DFT results

r2SCAN+D3 run on B33 HfPt (space group Cmcm, no. 63) finished: heat of formation = -1.21 eV per atom; vs observed: formation enthalpy -226 kJ/mol (experimental value quoted from Gachon et al.)
PBE+D3 run on gamma-CuBr (space group F-43m) finished: heat of formation = -0.14 eV per atom; vs observed: formation enthalpy -104.6 kJ/mol (298 K)
HSE06+D3 run on MgZn2-type ScOs2 finished: heat of formation = -0.38 eV per atom
BLYP run on wurtzite ZnO finished: heat of formation = -1.53 eV per atom; vs observed: formation enthalpy -83.7 kcal/mol (zincite, 298 K)
r2SCAN+D3 run on bixbyite Gd2O3 finished: heat of formation = -3.76 eV per atom; vs observed: formation enthalpy -1817.1 kJ/mol (298 K)
revPBE run on Sr-åkermanite (Sr2MgSi2O7) (space group P-421m) finished: heat of formation = -2.84 eV per atom; vs observed: formation enthalpy -921.74 kcal/mol, or -3.3309 eV/atom (298 K)
vdW-DF2 run on OsSe2 (space group Pa-3, no. 205) finished: heat of formation = -0.08 eV per atom; vs observed: formation enthalpy -136 kJ/mol (powder, 298 K, torsion effusion decomposition pressures)
BEEF-vdW run on Fe4O5 (space group Cmcm, no. 63) finished: heat of formation = -1.16 eV per atom
revPBE run on Cu3SbSe4 (space group I-42m) finished: heat of formation = -0.15 eV per atom; vs observed: formation enthalpy -178.6 kJ/mol (298 K, EMF)
vdW-DF-cx run on Ba2HgS5 (space group Pnma, no. 62) finished: heat of formation = -1.25 eV per atom
HSE06 run on CaTi2O4-type MgCr2O4 finished: heat of formation = -2.44 eV per atom; vs observed: MgCr2O4 (Fd-3m): formation enthalpy -426.3 kcal/mol, or -2.641 eV/atom (298 K)
r2SCAN+D4 run on tetragonal U3Si finished: heat of formation = -0.26 eV per atom; vs observed: formation enthalpy -0.27 eV/atom (fluorine bomb calorimetry)
BLYP run on wolframite InTaO4 (space group P2/c) finished: heat of formation = -2.44 eV per atom
HSE06 run on Fe2(SeO3)3 (space group P63/m) finished: heat of formation = -1.10 eV per atom; vs observed: Fe2(SeO3)3 (phase not stated): formation enthalpy -1706.2 kJ/mol (298 K)
rev-vdW-DF2 run on CdMoTeO6 (space group P-42_1m, no. 113) finished: heat of formation = -1.62 eV per atom
HSE06+D3 run on K3Ta2AsSe11 (space group Cc, no. 9) finished: heat of formation = -0.82 eV per atom